Simulation summary

With GGA-PBEsol, we obtain for Fe2CoPd5 (P4/mmm) a volume of 13.5 Å³/atom. With DFT-LDA, we obtain for Ge2SeTe (P4/mmm) (under 1.5 GPa pressure) a volume of 22.8 Å³/atom. Calculations on HfP (P63/mmc) with GGA-PBE yield a volume of 18.4 Å³/atom. Calculations on LaSi2 (P4132) with MACE-MPA-0 (machine-learned potential) yield a volume of 22.3 Å³/atom. Calculations on Ba2ZrSnO6 (P4/mmm) (-2% uniaxial strain along [110]) with GGA-PBEsol yield a volume of 14.1 Å³/atom. With GGA-PBE, we obtain for Ni2NCl (P42) a volume of 14.5 Å³/atom. Calculations on cubic Laves phase LaAl2 (under 6 GPa pressure) with GGA-PBEsol yield a volume of 20.3 Å³/atom. Calculations on 1T-SnSe2 (P-3m1) with r2SCAN+D3(BJ) yield a volume of 26.3 Å³/atom. In the lab, it shows a volume of 25.73 Å³/atom (diffraction). With GGA-PBEsol, we obtain for Zn2SSe (R3m) a volume of 20.8 Å³/atom. Calculations on Mg2SSe (R-3m) with PET-OMAD-S (machine-learned potential) yield a volume of 18.8 Å³/atom. Calculations on AuAgBr2 (R3m) with GGA-PBEsol yield a volume of 28.4 Å³/atom. Calculations on SnSiO4 (Cmmm) with r2SCAN meta-GGA yield a volume of 9.9 Å³/atom.